{"formula": "orthorhombic potassium peroxide", "sg": "Cmce", "xc": "RPBE", "E_f [eV atom⁻¹]": -0.9, "experimental value": "formation enthalpy = -496 kJ/mol (298 K)"}
{"formula": "β-sodium disulfide", "sg": "P6_3/mmc", "xc": "r²SCAN+rVV10", "E_f [eV atom⁻¹]": -1.0, "experimental value": "formation enthalpy = -398 kJ/mol (powder, 298.15 K, experimental value quoted from the National Bureau of Standards tables)"}
{"formula": "orthorhombic barium magnesium fluoride", "sg": "Cmc2_1", "xc": "vdW-DF3-opt2", "E_f [eV atom⁻¹]": -3.9}
{"formula": "tetragonal TmAu2", "sg": "I4/mmm", "xc": "PBE0", "E_f [eV atom⁻¹]": -0.9}
{"formula": "wurtzite BeO", "sg": "P63mc", "xc": "PBE0", "E_f [eV atom⁻¹]": -2.9, "experimental value": "formation enthalpy = -609.4 kJ/mol (298 K, Kubaschewski thermochemical tables)"}
{"formula": "cubic copper(I) nitride", "sg": "Pm-3m", "xc": "LAK", "E_f [eV atom⁻¹]": 0.2, "experimental value": "formation enthalpy = 17.8 kcal/mol (298 K)"}
{"formula": "orthorhombic K2CuNbS4", "sg": "Fddd", "xc": "vdW-DF3-opt2", "E_f [eV atom⁻¹]": -1.1}
{"formula": "rock-salt titanium carbide", "sg": "Fm-3m", "xc": "LAK", "E_f [eV atom⁻¹]": -0.9, "experimental value": "formation enthalpy = -184.6 kJ/mol (NaCl type, 293 K)"}